DFT results

WZnN₂ (P6₃mc) / HSE06 hybrid DFT / energy of formation: -0.31 eV/atom
Bi₂CdO (P2/m), wavelength: 633, thickness: 10 / r2SCAN meta-GGA / reflectance at 633 nm: 78 % / plasmonic quality −ε1/ε2 at 633 nm: 0.71 / lightness L*: 91 / redness a*: -1 / yellowness b*: 1 / chroma C*: 1
AuCo₂O₄H (R3̄m) / r2SCAN+U / energy of formation: -1.03 eV/atom
La₆Sr₂₁O₂₆ (R3m) / r2SCAN meta-GGA / volume: 17.6 Å³/atom
PtCaTeO₆ (P312), temperature: 300 / Boltzmann equation in PET-MAD, on a structure that the potential relaxed and DFT didn't / share of the lattice thermal conductivity that is tunnelling between modes at 300 K by the Boltzmann equation in a learned potential: 1.14 % / share of the heat-carrying phonons' scattering that is by four-phonon collisions at 300 K by the Boltzmann equation in a learned potential: 4.8 % / free path beyond which half of the heat is carried at 300 K by the Boltzmann equation in a learned potential: 48.4 nm / lattice thermal conductivity along a at 300 K by the Boltzmann equation in a learned potential: 16.55 W/(m K) / lattice thermal conductivity along b at 300 K by the Boltzmann equation in a learned potential: 16.55 W/(m K) / lattice thermal conductivity along c at 300 K by the Boltzmann equation in a learned potential: 4.56 W/(m K)
HfK₂O₃(1 1 0) (Pmc2₁) / r2SCAN meta-GGA / surface energy: 0.48 J/m2
CaTiB₂O₆(011̄2) (R3̄) / r2SCAN meta-GGA / surface energy: 0.77 J/m2
ε-GaSe, gap: HSE06, wavelength: 589, thickness: 500 / r2SCAN with spin-orbit coupling, by independent particles and with the shift to HSE06's gap, where absorption reaches 1 per μm / photon energy at which absorption reaches 1 per μm with spin-orbit coupling: 2.09 eV
In₃ScCu₆Lu₂O₁₂ (R3̄) / r2SCAN+U / energy of formation: -2.04 eV/atom
Ga₃In₂ScO₉ (P6₃cm), temperature: 300 / Boltzmann equation in r2SCAN / mean lattice thermal conductivity at 300 K by the Boltzmann equation in r2SCAN: 10.98 W/(m K) / lattice thermal conductivity in r2SCAN at 300 K in the worst direction: 9.90 W/(m K) / ratio of the best direction's lattice thermal conductivity to the worst's at 300 K by the Boltzmann equation in r2SCAN: 1.31 / mean width of the phonons, as a share of their frequency, at 300 K by the Boltzmann equation in r2SCAN: 1.75 % / share of the lattice thermal conductivity that is tunnelling between modes at 300 K by the Boltzmann equation in r2SCAN: 6.06 %
CsSbCl₃(1 1 1) (Pm3̄m) / r2SCAN+rVV10 (remark: perhaps lowered by a distortion) / surface energy: 0.07 J/m2
Pa₃Ge (Pm3̄m) / GGA-PBEsol / energy of formation: -0.33 eV/atom
Sb₆Te₂Se (P3̄m1) / r2SCAN+rVV10 / volume: 33.2 Å³/atom
BiTa₇O (R3) / a learned potential, on a structure that the potential relaxed and DFT didn't / volume by a learned potential, on a structure that it relaxed and DFT didn't: 17.52 Å³ per atom / formation energy by a learned potential, on a structure that it relaxed and DFT didn't: -0.264 eV per atom / energy above rivals by a learned potential, on a structure that it relaxed and DFT didn't: 225 meV per atom
KB3S5 (P1), gap: G0W0 / the Bethe-Salpeter equation (on r2SCAN's bands, from G0W0's gap) / computed photon energy of the first bright exciton (counted from G0W0's gap): 3.72 eV
MnO₂ (Pa3̄) / r2SCAN+U / net moment: 0.00 μB/atom
HgGa2Si6Se2 (R-3m) / HSEsol / computed band gap: 1.36 eV
VZrPbLiO₆ (R3) / HSE06 hybrid DFT / computed least direct gap: 2.96 eV
Gd2Si3O9 (P63/mcm) / r2SCAN meta-GGA / net moment: 0.00 μB/atom
Mg₂CaBa₂As₂F₄ (I4/mmm), wavelength: 193 / HSE06 with independent particles / absorption coefficient at 193 nm on HSE06's bands: 124.10 per μm / electronic permittivity by independent particles on HSE06's bands: 4.95
delafossite TaAgN₂ (R3̄m) / HSE06 hybrid DFT / computed least direct gap: 2.17 eV / computed band gap with spin-orbit coupling: 1.73 eV / density: 9.79 g/cm³ / energy above competing phases: 261 meV/atom
InZnCdOF₅ (P2₁/c) / r2SCAN+rVV10 / energy of formation: -2.45 eV/atom
NbTiPbBaO₆(2 1 1) (F4̄3m) / r2SCAN meta-GGA / surface energy: 1.16 J/m2
Li6CaPb2Bi (Immm) / r2SCAN meta-GGA / volume: 24.0 Å³/atom
WSb₂O₆ (P1̄) / r2SCAN meta-GGA / volume: 14.3 Å³/atom; vs observed: volume 14.04 Å³/atom (295 K, diffraction)
InSiS₃ (P3̄1m) / r2SCAN+rVV10 / energy of formation: -0.73 eV/atom
BiDySbAsSe₆ (P2₁/m) / r2SCAN with the gap of HSE06, with independent particles / film's extinction coefficient k at 365 nm: 2.45 / film's refractive index n at 365 nm: 3.98
Ga₆TeSe₄S₄ (Pmmn) / r2SCAN meta-GGA / computed Kane energy of the transition across the least direct gap: 0.15 eV
TiCuLiO₃ (R3c) / HSE06 hybrid DFT / computed least direct gap: 2.86 eV / density: 4.87 g/cm³ / energy above competing phases: 255 meV/atom
Li₄O₃ (P6̄m2) / r2SCAN meta-GGA (remark: without LO-TO splitting) / top optical phonon: 757 cm-1
CuSrLiSiS₄ (P1) / r2SCAN meta-GGA / volume: 20.9 Å³/atom
LiCuAsP3 (P-1), temperature: 300 / Boltzmann equation in r2SCAN+rVV10 / mean lattice thermal conductivity at 300 K by the Boltzmann equation in r2SCAN: 6.69 W/(m K) / lattice thermal conductivity in its worst direction at 300 K by the Boltzmann equation in r2SCAN: 5.24 W/(m K) / ratio of the best direction's lattice thermal conductivity to the worst's at 300 K by the Boltzmann equation in r2SCAN: 1.64 / mean width of the phonons, as a share of their frequency, at 300 K by the Boltzmann equation in r2SCAN: 1.45 % / share of the lattice thermal conductivity that is tunnelling between modes at 300 K by the Boltzmann equation in r2SCAN: 1.93 %